First-principles data

PBE0@PBE gives ZrGeSi2O8 in #10 a calculated VBM–CBM gap of 4.2 eV.

HSEsol predicts that ScPdSb in #216 (at the lattice parameters of ScNiSb) has a calculated VBM–CBM gap of 0.6 eV. In the lab, unstrained ScPdSb (F-43m) shows a band gap of 0.23 eV.

RPBE predicts that Ge3Si7 in #160 (+3% equibiaxial strain in (0001)) has a calculated VBM–CBM gap of 0.4 eV. Measurements on Si0.70Ge0.30 (alloy, amorphous) find an optical gap of 1.5 eV (film, hydrogenated (a-Si1-xGex:H)).

HSE06 hybrid DFT predicts that Mg4As2S in #187 (P-6m2-ordered, unlike-pair fraction 100%) has a calculated VBM–CBM gap of 1.3 eV.

HSE06@PBE gives TlAg3Se2 in #12 (-1.6% equibiaxial strain in (001)) a calculated VBM–CBM gap of 1.0 eV.

DFT (PBEsol) predicts that ZnCdSi in #69 has a calculated VBM–CBM gap of 0.0 eV.

DFT (PBE) predicts that Cs2AgGaCl6 in P-3m1 (+1.6% uniaxial strain along [0001]) has a calculated VBM–CBM gap of 2.4 eV.

DFT (PBE) predicts that TaNb6N7 in #166 has a calculated VBM–CBM gap of 0.0 eV.